Calculated properties

- orthorhombic barium titanium platinum oxide (Ba4Ti2PtO10) (Cmce), uniaxial strain ∥ [010]: +2%: DFT (PBEsol) (remark: doubtful) electron band mass 1.55 m_0
- SrBaHfSnO6 (P4/mmm): HSE03 calculated min. direct gap 3.519 eV
- tantalum tungsten sulfide (TaWS4), two-dimensional crystal, +4.5% in-plane biaxial strain: DFT (PBE) (remark: without LO-TO splitting) ω_max(Γ) 388 cm-1
- cubic LAO (Pm-3m), -3% strain along [001], no Poisson relaxation: DFT (PBEsol) calculated energy band gap 3.20 eV; vs observed: unstrained LaAlO3 (R-3c): band gap 5.6 eV (single crystal, optical measurement)
- cubic calcium magnesium osmium oxide (Ca2MgOsO6) (Fm-3m): DFT (PBEsol) calculated energy band gap 0.00 eV
- orthorhombic Ti-W-Ir-Cu compound Ti3WIrCu5 (Amm2): DFT (PBEsol) formation enthalpy -0.09 eV/atom
- monoclinic Au-Ag-Sn compound AuAgSn3 (C2), uniaxial strain ∥ [100]: +4.5%: r2SCAN meta-GGA unit-cell edge length a 12.30 Å, unit-cell edge length b 6.154 Å, cell length c 6.305 Å, density ρ 9.208 g/cm^3, mean nearest-neighbour distance 2.820 Å, smallest first-neighbour distance of gold 2.793 Å
- ZnSnN2 (P3m1): DFT (PBEsol) atomic volume 13.5 Å³ per atom
- Si3C (P3m1), +2.4% biaxial strain in the (0001) plane: r2SCAN meta-GGA unit-cell edge length a 3.502 Å, cell length c 17.69 Å, density ρ 2.552 g/cm^3, mean nearest-neighbour distance 2.060 Å, smallest first-neighbour distance of silicon 1.926 Å, maximum distance from Si to its first-shell neighbors 2.353 Å
- orthorhombic SiGe7 (Pmm2): r2SCAN+SOC (remark: doubtful: it includes the strain energy of another functional's geometry) formation enthalpy 0.02 eV/atom
- tetragonal gallium aluminum antimonide (GaAlSb2) (P-4m2), uniaxial strain ∥ [110]: +3%: TPSS atomic volume 30.0 Å³ per atom
- rhombohedral copper aluminum titanium oxide (CuAlTi2O6) (R3): HSEsol calculated min. direct gap 2.255 eV